Calculated properties

Sc2GaAlO6 (#146) by MACE-MPA-0 (machine-learned potential) (remark: without LO-TO splitting) → highest Γ-point phonon frequency 644 1/cm
Li4PCl (#166) by PET-OMat-S (machine-learned potential) (remark: without LO-TO splitting) → highest Γ-point phonon frequency 474 1/cm
AuGaSeTe (#156) by PET-MAD-S 1.6 (machine-learned potential) (remark: without LO-TO splitting) → highest Γ-point phonon frequency 259 1/cm
TaNbN2 (P-6) by PET-OMat-S (machine-learned potential) (remark: without LO-TO splitting) → highest Γ-point phonon frequency 660 1/cm
KO3Br (#160), [0001]–[11-20] shear strain: +4.5% by PBEsol (remark: without LO-TO splitting) → highest Γ-point phonon frequency 770 1/cm
CuBiCl4 (C2/m) by LDA (remark: doubtful: it relaxed to a cell whose proportions differ from the given one's by over 8%; without LO-TO splitting) → highest Γ-point phonon frequency 251 1/cm
8H-ZnS (P63mc) by PBEsol (remark: without LO-TO splitting) → highest Γ-point phonon frequency 339 1/cm; vs lab value: ZnS (F-43m): highest zone-centre phonon 278 cm⁻¹ (at 16 K, by Raman scattering)
B2 CoAl by PBEsol (remark: without LO-TO splitting) → highest Γ-point phonon frequency 341 1/cm
HfTiC2 (#123) by PET-OMAD-S (machine-learned potential) (remark: without LO-TO splitting) → highest Γ-point phonon frequency 646 1/cm
SiGe (#38), biaxially strained by +2.4% in the (100) plane, cell otherwise fixed by GFN1-xTB (tight binding) (remark: without LO-TO splitting) → highest Γ-point phonon frequency 354 1/cm; vs lab value: Si0.5Ge0.5 (diamond-type random alloy, Fd-3m): highest zone-centre phonon 490 cm⁻¹ (film, 300 K, Raman scattering)
Co3Fe (#12) by SevenNet-0 (machine-learned potential) (remark: without LO-TO splitting) → highest Γ-point phonon frequency 251 1/cm
Zr2HfO6 (#164), at p = 2.5 GPa by MACE-MPA-0 (machine-learned potential) (remark: without LO-TO splitting) → highest Γ-point phonon frequency 637 1/cm